How well do first-principles methods describe NH4HF2 (Pmna)?

Density. Calculations give 1.61 g/cm³ with r2SCAN+rVV10. Measurements give 1.5 g/cm³ (solid, 298 K).

Formation energy. Calculations give -1.184 eV/atom with r2SCAN+rVV10. Experiment gives -191.9 kcal/mol, or -1.04 eV/atom (formation enthalpy, solid, single crystal, 298 K) and -807 kJ/mol, or -1.05 eV/atom (formation enthalpy, orthorhombic, 298 K).

Volume. Calculations give 7.36 Å³/atom with r2SCAN+rVV10. In the lab it is 7.87 Å³/atom (diffraction).